Computed values

| crystal | space group | system | functional | remark | result | observed |
|---|---|---|---|---|---|---|
| KNaN2Cl | C2/m | - | vdW-DF3-opt2 | - | DOS near E<sub>F</sub> (about ±0.4 eV) 0.453 states/eV per atom; mixing energy relative to K<sub>2</sub>N<sub>2</sub>Cl and Na<sub>2</sub>N<sub>2</sub>Cl in the C2/m structure 14.30 meV/atom | - |
| Zr2Cu2Si2AsP | P4mm | - | r2SCAN | - | DOS near E<sub>F</sub> (about ±0.2 eV) 0.161 states/eV per atom | - |
| tetragonal Ga<sub>2</sub>AlP<sub>2</sub>As | I-4m2 | - | WC | - | Debye temperature from elastic wave velocities 408.9 K | - |
| CuHfSn | P63mc | - | PET-OMat-S (machine-learned potential) | - | E<sub>f</sub> -0.26 eV per atom | - |
| tetragonal B<sub>2</sub>AsN | P-4m2 | biaxial ε<sub>∥</sub> = +1.5%, (001) plane | GFN1-xTB (tight binding) | - | lowest Γ-point phonon frequency excluding acoustic modes (imaginary reported as negative) 292.2 cm⁻¹ | - |
| hexagonal molybdenum phosphide | - | biaxial ε<sub>∥</sub> = +1.5%, (11-20) plane | PBEsol | - | volume per atom 14.4 Å³ per atom | unstrained MoP (P-6m2): volume 14.35 Å³/atom (diffraction) |
| tetragonal Cs<sub>2</sub>MnF<sub>2</sub>Cl<sub>4</sub> | I4/mmm | - | PBEsol | - | E<sub>f</sub> -1.92 eV per atom | - |
| γ-indium monoselenide | R3m | - | PBEsol on HSE06 bands with spin–orbit coupling | - | direction-averaged μ<sub>e</sub> at 300 K 1027 cm²/(V s); μ<sub>e</sub> in the basal plane at 300 K 863.6 cm²/(V s); electron mobility along the c axis at 300 K 1354 cm²/(V s); directionally averaged hole mobility at 300 K 124.2 cm²/(V s); in-plane (ab) hole mobility at 300 K 40.57 cm²/(V s); 300 K hole mobility along the crystallographic c axis 291.6 cm²/(V s) | electron mobility 1390 cm²/(V s) (3.2e+14 carriers per cm³, in the basal plane, 295 K, Hall mobility, Hall effect); InSe (phase not stated): hole mobility 5 cm²/(V s) |
| cubic Ba<sub>2</sub>AgAs | Fm-3m | - | HSE06 | doubtful: it includes the strain energy of another functional's geometry | E<sub>f</sub> -0.81 eV per atom | - |
| tetragonal Ni<sub>2</sub>ZrGe<sub>2</sub> | I4/mmm | - | AM05 | without LO-TO splitting | highest Γ-point phonon frequency 305 cm⁻¹ | - |
| trigonal RbLiZnTe<sub>2</sub> | P3m1 | - | optB86b-vdW | - | average electron effective mass 0.13 m_e | - |
| rhombohedral Nb<sub>2</sub>WB<sub>6</sub> | R-3m | - | LDA | - | E<sub>f</sub> -0.59 eV per atom | - |